Computed values

HSE06 predicts that Pd3Si4Br22 [P-1, no. 2] has a calculated least direct gap of 2.44 eV.
HSE06 predicts that MnAgF3 [I4/mcm, no. 140] has a calculated least direct gap of 2.53 eV and a density of 5.28 g/cm³.
HSE06 predicts that wurtzite BAs has a calculated least direct gap of 2.98 eV. Measurements on BAs (zinc blende, F-43m) find a smallest direct gap of 4.12 eV (300 K, spectroscopic ellipsometry).
HSE06 gives SnRb2Sb2 [Ibam, no. 72] a calculated least direct gap of 1.27 eV.
HSE06 gives Pt2BaRb2Te4 [Immm, no. 71] a calculated least direct gap of 1.51 eV.
r2SCAN+U predicts that Co4CaO8 [C2/m, no. 12] has a calculated least direct gap of 1.47 eV.
HSEsol gives ZnSrI4 [I41/a, no. 88] a calculated least direct gap of 3.52 eV, a density of 4.97 g/cm³ and an energy above competing phases of 38 meV/atom.
HSE06+D3 gives rhombohedral Bi2Se3 [R-3m, no. 166] a calculated least direct gap of 1.08 eV and a density of 7.31 g/cm³. In the lab, it shows a band gap of 0.27 eV (tetradymite, 298 K) and a density of 7.27 g/cm³ (solid at its melting point).
HSE06 predicts that MgLiAs [F-43m, no. 216] has a calculated least direct gap of 2.55 eV.
r2SCAN+U gives MnLi3O4 [Pmn21, no. 31] a calculated least direct gap of 2.12 eV.
HSE06 gives Ag2S4O13 [P1] a calculated least direct gap of 5.07 eV.
HSE06 predicts that LiLaS2 [R-3m] has a calculated least direct gap of 3.60 eV.
HSE06 gives Na3BO3 [P-1, no. 2] a calculated least direct gap of 4.92 eV.
HSE06 gives FeMn2LiO4 [I-4, no. 82] a calculated least direct gap of 2.64 eV.
HSE06 gives PdCl2 [C2/m, no. 12] a calculated least direct gap of 2.60 eV.
HSE06 gives ZrH4Si2O4 [P-4m2, no. 115] a calculated least direct gap of 6.31 eV.